* 3R-WS2, -1.5% (0001) biaxial strain: PET-OMat-S+D3(BJ) (machine-learned potential) cell volume per atom 17.2 Å³/atom; vs experiment: unstrained WS2 (R3m): volume 17.74 Å³/atom (diffraction)